Q: What does r2SCAN give for Lu2HfN3 (P-3m1)?
A: The computed band-gap energy is 0.00 eV.

Task: estimate the BEEF-vdW result for LaPdZnGa2 (F222).
Answer: cell volume per atom 20.4 Å^3/atom

Q: What does LDA give for 2H-WS2 (+1.2% [0001]/[11-20] shear strain)?
A: The computed band-gap energy is 0.92 eV.
As measured, WS2 (P63/mmc) has a band gap of 1.3 eV (single crystal, p-type).

Q: What does r2SCAN give for MoPt2 (Immm) (-2% uniaxial strain along [010])?
A: The a is 2.784 Å, the b-axis length is 3.876 Å, the cell length c is 8.360 Å, the crystallographic density Dx is 17.89 g cm⁻³, the mean NN distance is 2.732 Å and the shortest Mo–neighbor distance in the first coordination shell is 2.748 Å.
When MoPt2 (Immm) is measured, a = 2.765, b = 3.938, c = 8.296 Å (diffraction, on the paper's own axes).

Q: What does r2SCAN give for KVBr4Cl2 (I-4m2)?
A: The crystallographic density Dx is 3.183 g cm⁻³, the mean NN distance is 2.497 Å, the a is 7.880 Å, the cell length c is 8.076 Å, the average Cl nearest-neighbor distance is 2.223 Å and the average Br nearest-neighbor distance is 2.463 Å.

Task: estimate the r2SCAN result for Lu2HfO5 (C2/c).
Answer: a 11.44 Å, b-axis length 5.439 Å, cell length c 7.555 Å, crystallographic density Dx 9.319 g cm⁻³, mean NN distance 2.093 Å and lattice angle β of the conventional cell 112.6 deg

Task: estimate the PBEsol result for AuSn2In (I4/mmm) (lattice parameters set to AuAg2In values).
Answer: average DOS within approximately ±0.2 eV of the Fermi level 0.367 states/eV per atom, intraband plasma frequency ωp (isotropic average) 10.61 eV, bare in-plane plasma frequency ωp,ab 10.41 eV, Drude plasma energy ħω_p along the c axis 10.99 eV, mean ρ0 × λ over crystal directions 6.520 10⁻¹⁶ Ω m² and resistivity–mean free path product in the basal plane 6.867 10⁻¹⁶ Ω m²

Q: What does LDA give for HfSnGe2O8 (Cmm2)?
A: The effective mass of electrons is 0.28 m_0.